Task: estimate the PBE result for ordered Ge0.5Si2.5N4 (#82).
Answer: computed widest gap near the Fermi level 3.545 eV and computed gap between filled and empty levels 3.545 eV

Task: estimate the HSE06 result for SnBiSbTe4 (#160).
Answer: computed widest gap near the Fermi level 0.490 eV and computed gap between filled and empty levels 0.490 eV

Q: What does HSE06@PBE give for Bi2ZrWO8 (#5)?
A: The computed widest gap near the Fermi level is 3.405 eV and the computed gap between filled and empty levels is 3.405 eV.

Q: What does HSE06 give for a neutral Ga vacancy in calcite-type GaBO3 (R-3c) (40-atom cell)?
A: The computed widest gap near the Fermi level is 4.751 eV, the computed gap between filled and empty levels is 0.000 eV, the net spin moment of the cell is 3 μB and the largest spin moment on one atom is 0.254 μB.

Q: What does HSE06@PBE give for MgH2MoO5 (#2)?
A: The computed widest gap near the Fermi level is 5.856 eV and the computed gap between filled and empty levels is 5.856 eV.

Task: estimate the HSE06@PBE result for half-Heusler YPtSb.
Answer: computed widest gap near the Fermi level 0.754 eV and computed gap between filled and empty levels 0.754 eV
Measurements on YPtSb (F-43m) find a band gap of 0.16 eV (high-temperature resistivity).

Task: estimate the LDA result for Sb substituting for S (next to 1 S and 1 Se) in SeS (P2) (8.33% Sb).
Answer: computed widest gap near the Fermi level 0.570 eV and computed gap between filled and empty levels 0.000 eV

Task: estimate the HSE06@PBE result for Ga(Al)^{0} (site 2 of 2) in ordered In0.25Ga0.25Al0.5N (#17) (32 atoms per supercell).
Answer: computed widest gap near the Fermi level 2.887 eV and computed gap between filled and empty levels 2.887 eV

Q: What does PBEsol give for V(N)^{0} (site 2 of 5) in ordered Sc0.625Al0.375N (#187) (48 atoms per supercell)?
A: The computed widest gap near the Fermi level is 0.817 eV and the computed gap between filled and empty levels is 0.000 eV.

Task: estimate the r2SCAN result for Sn substituting for Ga in Ag2GaAlO4 (P-3m1) (1 in 4).
Answer: computed widest gap near the Fermi level 1.011 eV and computed gap between filled and empty levels 0.000 eV

Task: estimate the AM05 result for Se(P) in Mg2PBr (#160) (1 out of 7).
Answer: computed widest gap near the Fermi level 0.592 eV and computed gap between filled and empty levels 0.000 eV

Q: What does PBE+D3 give for a neutral Ga interstitial in Ga4As3P (P-43m) (32-atom cell)?
A: The computed widest gap near the Fermi level is 0.460 eV and the computed gap between filled and empty levels is 0.000 eV.
Experiment gives Ga4As3P (alloy, F-43m) a band gap of 1.72 eV (film, photoluminescence).

Q: What does SCAN give for a neutral Ge vacancy (site 2 of 2) in Ge3SiO8 (C2/m) (36-atom cell)?
A: The computed widest gap near the Fermi level is 2.512 eV and the computed gap between filled and empty levels is 0.000 eV.

Task: estimate the PBE+D4 result for Br(Te) in ordered In0.75Ga0.25Te0.25Se0.75 (#156) (1 out of 4).
Answer: computed widest gap near the Fermi level 0.260 eV and computed gap between filled and empty levels 0.000 eV

Q: What does PBE give for a neutral Cu interstitial in Tl4GeSnF12 (P-3m1) (36-atom cell)?
A: The computed widest gap near the Fermi level is 2.162 eV and the computed gap between filled and empty levels is 0.000 eV.

Q: What does B3LYP give for S(N) (site 2 of 4) in α-Si3N4 (1 out of 16)?
A: The computed widest gap near the Fermi level is 4.365 eV, the computed gap between filled and empty levels is 0.000 eV, the net spin moment of the cell is 1 μB and the largest spin moment on one atom is 0.043 μB.
Measurements on undoped Si3N4 (P31c) find an optical gap of 5.6 eV (powder, diffuse reflectance edge).